Q: What does MACE-MPA-0+D3(BJ) (machine-learned potential) give for PtHgCl6 in C2/m (+3% [001] uniaxial strain)?
A: The E_strained − E_unstrained is 1.473 meV atom⁻¹ and the σ_uniaxial (tensile > 0) is 0.613 GPa.

Q: What does HSE06 give for dihafnium nitride in R-3m (remark: doubtful: it includes the strain energy of another functional's geometry)?
A: The ΔEf is -1.3 eV/atom.

Task: estimate the r²SCAN result for ScZnSe2 in R-3m (same cell size and shape as MgScSe2).
Answer: avg. NN distance rNN 2.734 Å and Zn-site bond length averaged over the 6 nearest neighbours 2.744 Å

Q: What does PBEsol+SOC give for AlMn2Fe2 in R-3m?
A: The theoretical bandgap energy is 0.0 eV.

Q: What does PET-OMat-S (machine-learned potential) give for Sn2Rh3Y in P6mm?
A: The minimum optical phonon frequency ω_min at the Γ point (imaginary modes negative) is 73.45 cm⁻¹.

Task: estimate the r²SCAN result for CdPt2Sr2 in Immm.
Answer: theoretical bandgap energy 0.0 eV

Task: estimate the HSE06 result for Mg2Ba2As2O in I4/mmm (remark: without LO-TO splitting).
Answer: highest phonon wavenumber at q = 0 (without LO–TO splitting) 400 cm⁻¹

Task: estimate the r²SCAN result for Cd2Zn4SeS5 in P1 (+1% uniaxial strain along [001]) (remark: without LO-TO splitting).
Answer: highest phonon wavenumber at q = 0 (without LO–TO splitting) 321 cm⁻¹

Task: estimate the PBEsol result for IrLiRb2I5Br in Cm.
Answer: average high-frequency dielectric constant 4.209 and zero-frequency electronic refractive index (directional average) 2.051

Task: estimate the r²SCAN result for RbScSbH in P3m1.
Answer: minimum optical phonon frequency ω_min at the Γ point (imaginary modes negative) 60.82 cm⁻¹, average high-frequency dielectric constant 5.475, zero-frequency electronic refractive index (directional average) 2.340 and double refraction (ne − no) -0.534

Q: What does HSE06 give for ordered Sc4ZrZn0.5Hg0.5 in I4/mmm (-1% [110] uniaxial strain)?
A: The theoretical bandgap energy is 0.0 eV.

Task: estimate the HISS+SOC result for PtY2N2 in I4/mmm (remark: doubtful).
Answer: theoretical bandgap energy 0.4 eV

Q: What does r2SCAN+rVV10 give for LaCo2Ga5 in Immm?
A: The DOS within ~0.4 eV of EF is 0.524 states/eV per atom.

Q: What does TASK give for ordered Mg0.2Cd0.4Hg0.4Se in I-4m2?
A: The theoretical lowest direct band-gap energy E_dir is 1.079 eV.

Task: estimate the r²SCAN result for RhLiCs2Br6 in P-3m1.
Answer: ΔEf -1.6 eV/atom

Q: What does PBEsol give for PbGe2Si5 in R3m?
A: The V/N is 23 A^3/atom.

Task: estimate the PET-OMat-S (machine-learned potential) result for GaRbBr3 in C2/m.
Answer: V/N 40 A^3/atom

Task: estimate the PBEsol result for ordered Ca2NCl0.5I0.5 in P-6m2 (-2% [11-20] uniaxial strain).
Answer: E_strained − E_unstrained 2.975 meV atom⁻¹ and σ_uniaxial (tensile > 0) -2.390 GPa

Q: What does rVV10 give for ZrTiSnTe6 in P3m1?
A: The ΔEf is -0.5 eV/atom.

Task: estimate the HSE12s result for RuCs2BrCl5 in I4mm.
Answer: net spin moment 0.2 μB per atom

Task: estimate the MACE-MPA-0 (machine-learned potential) result for SnPdSc in F-43m (remark: without LO-TO splitting).
Answer: highest phonon wavenumber at q = 0 (without LO–TO splitting) 175 cm⁻¹

Task: estimate the r²SCAN result for RhZrTa4 in P4/mmm.
Answer: V/N 18 A^3/atom

Task: estimate the r2SCAN+D3(BJ) result for ordered Hf0.75Zr0.25Cl2 in R3m.
Answer: directionally averaged hole effective mass (harmonic mean) 0.598 mₑ, highest zone-center phonon frequency of the computed cell 329.8 cm⁻¹ and ZrCl2–HfCl2 mixing energy (R3m endmembers as reference) -0.001 meV atom⁻¹

Task: estimate the r²SCAN result for MnHf2 in I4/mmm.
Answer: ΔEf 0.1 eV/atom

Q: What does PET-OMat-S (machine-learned potential) give for AlCu2Ti in Fm-3m (+1.5% [110] uniaxial strain)?
A: The minimum optical phonon frequency ω_min at the Γ point (imaginary modes negative) is 135.3 cm⁻¹.

Q: What does r2SCAN+SOC give for rhombohedral lanthanum iron oxide?
A: The DOS within ~0.2 eV of EF is 0.196 states/eV per atom, the largest local spin magnetic moment μ_spin is 4.112 Bohr magnetons and the highest atom-resolved orbital moment mL in absolute value is 0.017 Bohr magnetons.
As measured, LaFeO3 (orthorhombic perovskite, Pnma) has an ordered moment of 3.9 μB (for Fe).

Q: What does HISS give for MnCo2Ni2 in C2/m?
A: The DOS within ~0.4 eV of EF is 0.296 states/eV per atom, the spin polarisation of the electronic states near the Fermi level is -28.64 % and the largest local spin magnetic moment μ_spin is 4.160 Bohr magnetons.

Q: What does PBEsol give for LiF in Fm-3m (+1.6% biaxial strain in the (110) plane, other dimensions held)?
A: The E_strained − E_unstrained is 1.382 meV atom⁻¹ and the ⟨σ∥⟩ (tension positive) is 2.779 GPa.

Q: What does PBEsol give for PdCo3Si4 in R3?
A: The c33 is 364.9 GPa, the c44 is 88.55 GPa, the Poisson's ratio (Hill) is 0.316, the longitudinal wave velocity of the polycrystalline aggregate is 6.945 km s⁻¹, the transverse sound velocity vt of the polycrystalline aggregate is 3.600 km s⁻¹ and the Debye temperature ΘD from the average sound velocity is 533.7 K.

Q: What does r²SCAN give for SnCa2Te3 in Immm?
A: The theoretical bandgap energy is 1.3 eV.

Q: What does optB88-vdW give for manganese diselenide in P63/mmc (same cell size and shape as VSe2)?
A: The theoretical bandgap energy is 0.0 eV.

Task: estimate the r2SCAN+D3(BJ) result for ordered Ta0.5Nb0.5OI2 in Cm (remark: doubtful: the cell and its end members may not have kept one structure).
Answer: TaOI2–NbOI2 mixing energy (C2/m endmembers as reference) -1.797 meV atom⁻¹